formula & space group & case & functional & theoretical E$_g$^dir [eV] & experiment \\
\hline
WMoS$_2$Se$_2$ & Pm & +3% uniaxial strain along [100] & GFN1-xTB (tight binding) & 1.526 & WMoS2Se2 (alloy, P63/mmc): optical gap = 1.74 eV (nanostructure, UV-Vis absorbance) \\